Calculated properties

When Ag3PO4 (P-43m) is calculated with r²SCAN, the calculated electronic band gap is 0.17 eV.

When Sn2Mo2Se3Te5 (Cm) (at 8 GPa) is calculated with r2SCAN+rVV10, the mean atomic volume is 23.5 Å3/atom.

When CdHg3Te4 (I-42m) (+2% biaxial strain in the (100) plane, other dimensions held) is calculated with r2SCAN+rVV10, the energy relative to the unstrained structure is 7.452 meV/atom and the ⟨σ∥⟩ (tension positive) is 1.648 GPa.

We ran BEEF-vdW on CoIrTi6 (I4/mmm) and found that its density of states N(E) averaged over approximately EF ± 0.2 eV is 1.198 states/eV per atom, its spin polarization near the Fermi level is -0.22 % and its maximum local spin moment is 0.972 Bohr magnetons.

When melilite-type CdBa2Ge2O7 (lattice fixed to that of Ba2CuGe2O7) is calculated with r²SCAN, the mh* (harmonic average over directions) is 2.745 m0.

When AgCu3O4 (Cmmm) is calculated with GGA-PBEsol, the density of states N(E) averaged over approximately EF ± 0.4 eV is 0.558 states/eV per atom and the relative energy vs. Fmmm ordering is 24.59 meV/atom.

Experimentally, V2MgO4 (I41/amd) at ambient pressure has an ordered moment of 0.7 μB (for V, neutron diffraction). We ran SCAN on V2MgO4 (I4_1/amd) (at 10 gigapascals) and found that its maximum local spin moment is 1.730 Bohr magnetons.

We ran HSE06 on Zn2HgBa (R3m) and found that its density of states N(E) averaged over approximately EF ± 0.2 eV is 0.608 states/eV per atom and its Fermi velocity averaged over the Fermi surface is 5.022 10⁵ m/s.

When Sn2Au3Co3 (Pm) (+1% [010] uniaxial strain) is calculated with HSE12s, the density of states N(E) averaged over approximately EF ± 0.4 eV is 0.248 states/eV per atom and the maximum local spin moment is 1.987 Bohr magnetons.

As measured, Ni (fcc, Fm-3m) has a bulk modulus of 183 GPa (polycrystal). When hcp Ni is calculated with r2SCAN+rVV10, the compression modulus is 212 GPa.

We ran LDA on Ge2HCl5 (P2_1/c) and found that its calculated minimum direct energy gap is 3.672 eV.

We ran r2SCAN+D3(BJ) on C10H18Br2N4S2Sn (P-1) (at 0.5 gigapascals) and found that its calculated electronic band gap is 3.80 eV.

When Ta4C5 (I4/m) is calculated with GGA-PBEsol, the mean atomic volume is 11.8 Å3/atom.

We ran TPSSh on Sn2TiGe3Se12 (P1) and found that its calculated electronic band gap is 1.61 eV.

When GaVSe4 (P1) is calculated with HSE06, the calculated electronic band gap is 0.00 eV.

When Ni3PdPtCr5 (Amm2) is calculated with PBEsol+DMFT, the maximum PM-phase persistent d-shell moment is 2.083 Bohr magnetons and the largest instantaneous d-shell magnetic moment is 2.845 Bohr magnetons.

When ordered Sr0.25Ca0.75Po (Pm-3m) (ε_biax = +0.5% in the (110) plane) is calculated with HSE06, the strong-absorption onset (α = 10 μm⁻¹) is 3.177 eV, the reflectance (589 nm) is 22.54 %, the index of refraction at 589 nm is 2.808, the extinction coefficient at 589 nm is 0.005, the index of refraction at 193 nm is 1.947 and the extinction coefficient at 193 nm is 2.227.

We ran PET-OMAD-S (machine-learned potential) on CuCd5 (Cmmm) and found that its θD from the mean sound velocity is 116.2 K.

We ran rev-vdW-DF2 on AlBi2TiO6 (R3) and found that its density of states N(E) averaged over approximately EF ± 0.2 eV is 0.362 states/eV per atom.

We ran GGA-PBEsol on CuAgAs2O4 (P1) and found that its mean atomic volume is 15.4 Å3/atom.

When Fe2Sr3O4Br2 (I4/mmm) is calculated with HSE06, the magnetic moment is 0.73 μB/atom.

We ran SevenNet-l3i5 (machine-learned potential) on HfIrNiSi2 (Cccm) and found that its mean atomic volume is 14.7 Å3/atom.

When ZrTi3Co2Pb2 (Pm) is calculated with optB88-vdW, the calculated electronic band gap is 0.00 eV.

When La2PtSb2 (P63/mmc) is calculated with SevenNet-l3i5 (machine-learned potential), the G_Hill is 21.71 GPa, the Hill Young's modulus EH is 58.67 GPa, the single-crystal elastic constant C11 is 115.1 GPa, the single-crystal elastic constant C12 is 81.09 GPa, the single-crystal elastic constant C13 is 47.33 GPa and the single-crystal elastic constant C33 is 64.27 GPa.

When MoSi3C4 (Pmm2) (ordered, space group Pm) is calculated with HSE06, the density of states N(E) averaged over approximately EF ± 0.4 eV is 0.162 states/eV per atom.

When Si7C (Pm) (ε_biax = +3% in the (100) plane) is calculated with GGA-PBEsol, the density of states N(E) averaged over approximately EF ± 0.2 eV is 0.093 states/eV per atom, the energy relative to the unstrained structure is 22.39 meV/atom and the ⟨σ∥⟩ (tension positive) is 6.627 GPa.

We ran HSE06 on HfTaCr2C4 (P2/m) (remark: not the ground state) and found that its vL (polycrystal) is 7.069 km/s, its vt (polycrystal) is 4.356 km/s and its θD from the mean sound velocity is 654.2 K.

We ran GGA-PBEsol on Ga2Fe6N (P4/mmm) and found that its calculated electronic band gap is 0.00 eV.

When GaB4P5 (R3m) (ε_biax = -1% in the (0001) plane) is calculated with PET-OMat-S (machine-learned potential), the mean atomic volume is 13.1 Å3/atom.

We ran r²SCAN on Hf8NiAu3 (P4/mmm) and found that its crystallographic density Dx is 14.72 g cm⁻³, its ⟨dNN⟩ is 2.909 angstrom, its cell parameter a is 3.207 angstrom, its c-axis lattice parameter is 22.79 angstrom and its mean bond length between the Au site and its 12 nearest neighbours is 3.041 angstrom.

When Ge3Si2C (Cm) is calculated with GFN1-xTB (tight binding) (remark: doubtful: so small a gap may close between the k-points), the calculated electronic band gap is 0.02 eV.

When TiMg8Si3Se16 (Pm) is calculated with GGA-PBEsol, the calculated electronic band gap is 1.55 eV.